DFT results

Crystal & Symmetry & Case & Method & Volume [Å³/atom] & experimental value \\
\hline
Ca$_3$AsF$_3$ & No. 11 & - & r²SCAN+D3(BJ)-ATM & 21.1 & - \\
MgNbPt2 & P4/mmm & - & AM05 & 15.6 & - \\
Rh$_2$MgIn intermetallic & No. 123 & - & HSE03 & 15.6 & - \\
InB$_4$NAs$_4$ & No. 160 & +1.2% biaxial strain in the (10-10) plane & MACE-MPA-0 (machine-learned potential) & 14.7 & - \\
nickel mercury antimonide Ni$_4$HgSb & No. 12 & - & PBEsol & 13.4 & - \\
barium lead titanium oxide BaPbTi$_2$O$_6$ & No. 99 & - & PBEsol & 12.4 & - \\
calcium gold silicide CaAuSi & No. 51 & - & PET-OMAD-S (machine-learned potential) & 21.4 & - \\
Cd$_3$BeSeTe$_3$ & No. 25 & - & HSE06 & 30.1 & - \\
CuGa$_3$As$_2$Te$_2$ & No. 115 & +1% biaxial strain in the (110) plane & PBEsol & 24.9 & - \\
Ta$_2$CrTiMn$_2$ intermetallic & No. 12 & - & PET-OMat-S (machine-learned potential) & 14.2 & - \\
Ti$_5$Ni$_3$ intermetallic & No. 123 & - & HSE06 & 14.2 & - \\
BiSF & P3m1 & - & vdW-DF3-opt2 & 20.5 & - \\
sodium barium antimonide Na$_4$BaSb$_2$ & No. 166 & - & PBEsol+D3(BJ) & 28.9 & - \\
VW intermetallic & No. 11 & - & LDA & 14.0 & - \\
Si$_3$C & No. 156 & at 6 GPa & HSE06 & 14.0 & - \\
TaCdAg & P4/nmm & - & LDA & 17.3 & - \\
ScHfRuPt intermetallic & No. 216 & - & r²SCAN & 17.2 & - \\
magnesium metagermanate (MgGeO$_3$) & No. 51 & - & rev-vdW-DF2 & 11.5 & MgGeO3 (C2/c): volume = 10.88 Å³/atom (293 K, diffraction) \\
CdZnHg$_2$SeTe$_3$ & No. 8 & - & HISS & 31.5 & - \\
ZnCdHg$_3$STe$_4$ & No. 8 & - & SG4 & 31.1 & - \\
In2Ga5AlAs8 & P3m1 & - & GFN1-xTB (tight binding) & 24.2 & - \\
nickel diselenide (NiSe$_2$) & No. 164 & - & LDA & 16.7 & NiSe2 (Pa-3): volume = 17.65 Å³/atom (diffraction) \\
CsCl-type rhodium aluminide & - & +1% uniaxial strain along [110] & r²SCAN & 13.3 & - \\
CoNi3S4 & P-43m & - & PBEsol & 15.8 & - \\